1. CdGa4As2Se4 (C222): r²SCAN+rVV10 crystallographic density D_x 5.29 g/cm3, formation energy with respect to competing phases 18 meV/atom, E_coh per atom 3.37 eV/atom
2. Mo2RuSe4(1 0 0) slab (P-1): r²SCAN+rVV10 ionization potential 5.40 eV
3. AlCo3Cu4O8 (R-3m): r²SCAN+U volume 9.9 Å3/atom
4. Lu3B3N (P-3m1): r²SCAN E_form -1.05 eV/atom
5. ZnCuTlI4 (I222): r²SCAN shear modulus 8 GPa, Young's modulus (Y) 19 GPa
6. GeAs2Te4 (R-3m): r²SCAN λ (r2SCAN, 0.1 holes/atom) 0.67, r2SCAN ω_ln for hole doping of 0.1 per atom 9.0 meV, superconducting T_c from an anisotropic r2SCAN calculation at a hole concentration of 0.1 per atom 3.2 K, r2SCAN-calculated critical temperature for superconductivity at a hole doping level of 0.1 per atom 3.0 K
7. Th4TiGe4MoN14(2 0 1) slab (P-4): r²SCAN E_surf 1.38 J/m^2
8. ordered Ga0.75Al0.25N (P63mc): G0W0 with spin-orbit coupling calculated VBM–CBM gap 4.16 eV [experiment: Ga0.75Al0.25N (alloy, amorphous): optical gap 4.1 eV (film, from transmission cutoff near 300 nm, UV-visible transmission)]
9. PON (P41): r²SCAN max. principal κ_L (300 K, BTE, r2SCAN) 16.36 W/mK
10. AgTe (Pbca): r²SCAN+rVV10 E_form -0.05 eV/atom
11. WV2Hf2O12 (Pbcn): r²SCAN E_form -2.93 eV/atom
12. 2H-vanadium(IV) telluride (P63/mmc), temperature: 300: Boltzmann equation in r²SCAN+D4 (remark: without scattering by spins) average κ_L at room temperature (BTE, r2SCAN) 13.86 W/mK, smallest eigenvalue of the κ_L tensor at room temperature (r2SCAN-BTE) 1.63 W/mK, lattice thermal conductivity anisotropy κ_max/κ_min at room temperature (dispersion-corrected r2SCAN) 12.2
13. Tm3O4F (R-3m): HSE06 (remark: 4f levels left out) calculated VBM–CBM gap 6.17 eV
14. Cs2Te3 (Cmc21), temperature: 300: Boltzmann equation in PET-MAD, on a structure that the potential relaxed and DFT didn't average phonon linewidth as a percentage of frequency at room temperature from a BTE calculation with a machine learning potential (MLP) 5.19 %
15. NiBa4O5 (P4/nmm): r²SCAN+U calculated minimum direct band gap 2.17 eV
16. Ba5Bi6O18 (R3m): r²SCAN width of the transparency window above the lowest plasmon 0.17 eV, hyperbolic bandwidth 0.66 eV, C* 5, lightness in CIE L*a*b* colour space 42, red–green coordinate a* -1, CIE b* -5
17. CoNi2KO6 (P1): r²SCAN+U E_form -1.05 eV/atom
18. ScLi2Cs3F8 (P-3m1): r²SCAN E_form -3.40 eV/atom
19. MnBaF6 (R-3m): r²SCAN E_form -3.37 eV/atom
20. CuPS (P61): r²SCAN+rVV10 bulk modulus 94 GPa
21. MgNiB8O14 (Amm2), temperature: 300: Boltzmann equation in r²SCAN+U (remark: without scattering by spins) isotropically averaged lattice contribution to the thermal conductivity at room temperature (DFT+U, r2SCAN functional) 30.2 W/mK, lowest directional κ_L at room temperature (r2SCAN+U, phonon BTE) 28.09 W/mK, lattice thermal conductivity anisotropy κ_max/κ_min at room temperature (r2SCAN+U, BTE) 1.18
22. N-phase sodium metaniobate: r²SCAN+rVV10 volume 11.8 Å3/atom [experiment: volume 11.93 Å³/atom (84 K, diffraction)]
23. bismuthyl iodate (BiO(IO3)) (Pca21): r²SCAN+rVV10 shear modulus 38 GPa, Young's modulus (Y) 95 GPa
24. CaFe2O4-type strontium yttrate: G₀W₀@r²SCAN calculated smallest direct gap from G₀W₀, neglecting the electron–hole interaction 6.05 eV